| Crystal | Functional | Cell volume per atom [A^3/atom] | experimental value |
|---|---|---|---|
| wurtzite boron phosphide | PBEsol+D3(BJ) | 11 | BP (F-43m): volume = 11.77 Å³/atom (diffraction) |